First-principles data

In3AlN3As in No. 156 was studied in HSE, where its calculated band gap equals 0.0 eV. Within DFT-LDA, Sr2CP2ClBr in No. 8 is found to have a ΔH_f of -1.2 eV/atom. Mg2SeTe in No. 166 was studied in SOGGA11, where its volume equals 23 Å3/atom. Within HSE, PdF3 in No. 167 (+5.4% [1-100]/[11-20] shear strain) is found to have a calculated band gap of 0.0 eV. InSbTe4 in C2/m was studied in DFT-LDA (remark: doubtful: it includes the strain energy of another functional's geometry), where its ΔH_f equals -0.1 eV/atom. Within PET-OMAD-S (machine-learned potential), HgBe4SSe4 in No. 160 (remark: without LO-TO splitting) is found to have a highest Γ-point phonon frequency of 608 cm-1. Within optB88-vdW, K2Mg3GeP4 in No. 21 is found to have a calculated band gap of 0.8 eV. HgZnSe2 in No. 8 was studied in GGA-PBEsol, where its Voigt–Reuss–Hill shear modulus equals 20.03 GPa, its E_VRH equals 53.81 GPa, its VRH Poisson's ratio equals 0.344, its longitudinal wave speed c_L in a polycrystal equals 3.479 km s⁻¹, its shear sound speed (polycrystalline) equals 1.699 km s⁻¹ and its θ_D^el equals 193.4 K. Within GGA-PBEsol, Zr3Co in No. 63 (+1.5% [010]/[001] shear strain) is found to have a minimum optical phonon frequency ω_min at the Γ point (imaginary modes negative) of 82.07 cm-1. Within vdW-DF2, PbSnS2 in Pmc21 is found to have a volume of 30 Å3/atom. Within r2SCAN+rVV10, Hf2TaS3Te3 in No. 156 is found to have a volume of 25 Å3/atom. Within GGA-PBEsol, YScAu2O6 in No. 10 (remark: doubtful) is found to have an average ε_∞ of 7.935 and a directionally averaged long-wavelength refractive index of 2.817. Within DFT-LDA, RuPdP in No. 216 (remark: without LO-TO splitting) is found to have a highest Γ-point phonon frequency of 343 cm-1. KAgSe in P4/nmm (+3.6% shear strain between [001] and [110]) was studied in r2SCAN+D3(BJ), where its strain energy E_s equals 1.211 meV atom⁻¹ and its stress in shear equals 0.428 GPa. Within PET-OMat-S (machine-learned potential), InGa3As4 in R3m is found to have a volume of 25 Å3/atom. Within r²SCAN, CsRhSe2 in No. 160 is found to have a ΔH_f of -0.8 eV/atom. Within r²SCAN, MgAs2 in No. 98 is found to have a ΔH_f of -0.4 eV/atom. GaAl7N4P4 in No. 160 was studied in PET-OMAD-S (machine-learned potential) (remark: without LO-TO splitting), where its highest Γ-point phonon frequency equals 731 cm-1. Ba2Ta2O7 in No. 12 was studied in GGA-PBEsol, where its volume equals 19 Å3/atom. Within r²SCAN, wurtzite-stannite Cu2HgGeS4 in Pmn21 is found to have a volume of 20 Å3/atom. In the lab, Cu2HgGeS4 (I-42m) shows a volume of 19.84 Å³/atom (diffraction). MgYScAl in No. 216 was studied in HSE, where its volume equals 23 Å3/atom. Hf5Co3 in No. 123 was studied in GGA-PBEsol, where its DOS within ~0.2 eV of E_F equals 0.814 states/eV per atom, its degree of spin polarisation around E_F equals -11.94 %, its Voigt–Reuss–Hill shear modulus equals 59.46 GPa, its E_VRH equals 158.0 GPa, its elastic tensor component C11 equals 259.6 GPa and its elastic tensor component C12 equals 106.1 GPa. Within rev-vdW-DF2, Cs2BaCd2Se4 in No. 12 (uniaxial [100] strain of +2.4%) is found to have a calculated band gap of 1.3 eV. HfTa3CN3 in Pm-3m (on the lattice of HfZr3CN3) was studied in r²SCAN, where its mean distance to the closest neighbouring atom equals 2.300 angstrom and its average of the 6 shortest interatomic distances from the Ta site equals 2.300 angstrom. CsGeFBr2 in No. 11 was studied in r²SCAN, where its harmonic mean of the directional hole effective masses equals 1.103 m_e. Ti4RhAu3 in No. 139 was studied in optPBE-vdW, where its ΔH_f equals -0.4 eV/atom. Within PBEsol+D3, Mg2SSe in No. 122 is found to have a calculated band gap of 2.7 eV. Within revTPSS, SrMg3S4 in No. 123 (remark: doubtful: it includes the strain energy of another functional's geometry) is found to have a ΔH_f of -1.6 eV/atom. BaBO3 in No. 1 (1.5 GPa) was studied in r²SCAN, where its static relative permittivity equals 9. Within r2SCAN+D3(BJ), ZrTe2S6 in No. 12 (-3% biaxial strain parallel to (001)) (remark: without LO-TO splitting) is found to have a highest Γ-point phonon frequency of 321 cm-1. Within GGA-PBEsol, LaRhNiP2 in No. 119 is found to have a ρλ perpendicular to the c-axis of 16.39 10⁻¹⁶ Ω m², a ρ × λ parallel to the c axis of 9.393 10⁻¹⁶ Ω m², a VRH Poisson's ratio of 0.298, a longitudinal wave speed c_L in a polycrystal of 5.512 km s⁻¹, a shear sound speed (polycrystalline) of 2.955 km s⁻¹ and a θ_D^el of 392.4 K. Cs2AgCl7 in No. 139 was studied in DFT-LDA, where its CBM effective mass equals 0.21 m_e.